* HfPtSi in F-43m, No. 216, +2% biaxial strain in (110), no Poisson relaxation: PBE0@PBE calculated Eg (direct) 3.110 eV
* wurtzite BeS: HSE06@PBE calculated Eg (direct) 6.267 eV
* K2AuScCl6 in Fm-3m: LAK calculated Eg (direct) 2.915 eV
* SrAl2TiO6 in R32, No. 155: GGA-PBEsol calculated Eg (direct) 1.956 eV
* BaK2S2 in P-3m1, No. 164, uniaxial [11-20] strain of +1%: GW (G₀W₀@PBE) calculated Eg (direct) 4.303 eV
* AgAlS2 in I-42d, No. 122, fixed AgAlSe2 cell: HSE06@PBE calculated Eg (direct) 2.619 eV; vs lab value: AgAlS2 (I-42d): band gap 3.19 eV (the energy of the direct band-edge exciton, at 300 K, by thermoreflectance spectroscopy, on a single crystal)
* ScGaAl2N4 in P-42m, No. 111, sheared by +2.25% between the [001] and [100] axes: GLLB-SC calculated Eg (direct) 5.192 eV
* YScSi2O7 in C2, No. 5, +1% isotropic strain within the (001) plane: GGA-PBEsol calculated Eg (direct) 4.663 eV